Simulation summary

formula & symmetry & system & theory & remark & result & experiment \\
\hline
rhombohedral CrCu$_{2}$Br$_{6}$ & R3, No. 146 & using the Cu$_{2}$CrCl$_{6}$ cell parameters & rev-vdW-DF2 & - & mean distance to the nearest neighbour 2.484 Å; mean distance from the Br site to its 2 nearest neighbours 2.502 Å & - \\
ordered HfSe$_{0.75}$Te$_{1.25}$ & - & 2D sheet, in-plane strain: +1.5%, biaxial & PBEsol & - & density of states within about 0.2 eV of the Fermi level 0.232 states/eV per atom; energy relative to the unstrained cell 2.748 meV/atom; mean in-plane stress, positive in tension 0.861 N/m & - \\
triclinic C$_{22}$H$_{10}$Cl$_{4}$N$_{2}$ & P$\bar{1}$, No. 2 & - & HSE06+D3(BJ) & doubtful & hole mass (harmonic mean over directions) 3.248 m_e & - \\
Nb & - & - & PBEsol & - & volume 17.5 Å³/atom & volume = 18.07 Å³/atom (diffraction) \\
trigonal ordered SnS$_{0.25}$Se$_{1.5}$Te$_{0.25}$ & P3m1, No. 156 & uniaxial strain ∥ [11$\bar{2}$0]: +4.5% & HISS & - & density of states within about 0.4 eV of the Fermi level 0.073 states/eV per atom & - \\
rhombohedral RuBi$_{2}$TiO$_{6}$ & R3, No. 146 & - & PBEsol & - & bulk modulus 154 GPa & - \\
triclinic C$_{13}$H$_{6}$S$_{12}$ & P$\bar{1}$, No. 2 & - & rVV10 & - & volume 15.0 Å³/atom & volume = 15.35 Å³/atom (150 K, diffraction) \\
BaMgAg2Au3 & C2 & - & r2SCAN+SOC & - & volume 21.2 Å³/atom & - \\
SrCoNi4 & P-6m2 & on the lattice of SrPtNi4 & PBEsol & - & magnetic moment 0.59 μB/atom & - \\
tetragonal AgMnSc$_{2}$ & P4/mmm, No. 123 & - & PBEsol+SOC & - & magnetic moment 0.23 μB/atom & - \\
rhombohedral ordered Cd$_{0.375}$Zn$_{0.625}$Te & R3m, No. 160 & - & PBEsol & - & hole mass (harmonic mean over directions) 0.229 m_e & - \\
orthorhombic SnZnS$_{2}$ & Pmmm, No. 47 & - & PBEsol & - & formation energy -0.44 eV/atom & - \\
triclinic TiCa$_{4}$N$_{4}$ & P$\bar{1}$, No. 2 & -3% strain along the [001] axis, no transverse cell relaxation & HSE06 & - & calculated smallest direct gap 2.730 eV & - \\
W2C & P-31m & +2% biaxial strain in the (11-20) plane & AM05 & - & volume 12.5 Å³/atom & - \\
Au2NiSn & P4/nmm & - & PET-OMat-S (machine-learned potential) & - & shear modulus (Hill average) 10.00 GPa; Young's modulus (Hill average) 29.10 GPa; elastic constant C11 135.5 GPa; elastic constant C12 103.5 GPa; elastic constant C13 99.21 GPa; elastic constant C33 118.6 GPa & - \\
NiGaSe2 & P-4m2 & at 6 GPa & LAK & - & density of states within about 0.2 eV of the Fermi level 0.630 states/eV per atom; mean Fermi velocity 3.018 10⁵ m/s & - \\
Fe2Mo & P63/mmc & +0.75% biaxial strain in the (11-20) plane & vdW-DF2 & doubtful & density of states within about 0.4 eV of the Fermi level 1.150 states/eV per atom; spin polarisation near the Fermi level 12.36 %; largest spin moment on one atom 1.233 μB & - \\
monoclinic Ni$_{2}$Sr$_{2}$As$_{2}$N & C2/m, No. 12 & uniaxial strain ∥ [001]: +2% & SevenNet-l3i5 (machine-learned potential) & - & volume 20.0 Å³/atom & - \\
cubic Cr$_{2}$CdTe$_{4}$ & Fd$\bar{3}$m, No. 227 & - & MACE-MPA-0 (machine-learned potential) & - & lowest optical phonon at the zone centre (negative if imaginary) 56.62 cm⁻¹ & - \\
tetragonal CuNi$_{2}$Pt$_{4}$Co & P4mm, No. 99 & - & PET-OMat-S (machine-learned potential) & - & formation energy -0.11 eV/atom & - \\
triclinic C$_{2}$H$_{6}$N$_{10}$S$_{2}$ & P$\bar{1}$, No. 2 & pressure: 3 GPa & HSE06+D3(BJ) & - & calculated smallest direct gap 3.219 eV & - \\
tetragonal Li$_{2}$TeS$_{4}$ & I$\bar{4}$2m, No. 121 & - & HSE06 & - & calculated band gap 2.73 eV & - \\
Ru7Al2 & P-3m1 & on the lattice of Fe7Al2 & BEEF-vdW & - & magnetic moment 0.13 μB/atom & - \\
tetragonal Sn$_{3}$Ga$_{5}$ & P4/mmm, No. 123 & - & WC & - & calculated band gap 0.00 eV & - \\